Within r2SCAN+DMFT at 600 K with a fixed double counting, Sc2Ni3Ge5 [Cmc21, orthorhombic] (double counting: fixed, bands: r2scan, kelvin: 600) is found to have a magnetic-ion contribution to the states at the poorer edge of the DMFT gap (0 if there is no gap or a wide band sets it) of 0.00 %.

Within r2SCAN+U, BaFe2(P2O7)2 [P-1, triclinic] is found to have a compression modulus of 57 GPa.

Within DFT (r2SCAN), HfTiP [Pnma, orthorhombic] is found to have an E_f of -1.21 eV atom⁻¹.

Fe2CuGe2 [Pmma, orthorhombic] (compare: mixture) was studied in DFT (PBEsol), where its GGA-PBEsol atomic volume equals 12.69 Å³/atom, its PBEsol formation energy equals -0.152 eV atom⁻¹ and its maximum local magnetic moment (PBEsol) equals 1.28 Bohr magnetons. Measurements on it find a volume of 13.39 Å³/atom (diffraction).

KSbS2 [C2/c] was studied in hybrid DFT (HSE06), where its calculated E_gap equals 2.30 eV. Experimentally, it has a band gap of 1.67 eV (polycrystal, 300 K, database entry flagged as not calculated).

Within hybrid DFT (HSE06), Rb3(CO3)F [R-3c, rhombohedral] is found to have a calculated E_gap of 5.39 eV.

Cu3VO6 [Cmc21, orthorhombic] was studied in r2SCAN+DMFT at 600 K, where its magnetic-ion contribution to the states at the poorer edge of the DMFT gap (0 if there is no gap or a wide band sets it) equals 8 %.

wurtzite lithium iodide was studied in DFT (r2SCAN), where its shear modulus equals 6 GPa and its modulus of elasticity equals 15 GPa. In experiments on LiI (NaCl structure, Fm-3m), the shear modulus is 10.89 GPa (polycrystal, 298 K, Voigt-Reuss-Hill average of single-crystal constants, from single-crystal elastic constants) and the Young's modulus is 27.45 GPa (polycrystal, 298 K, Voigt-Reuss-Hill average of single-crystal constants, from single-crystal elastic constants).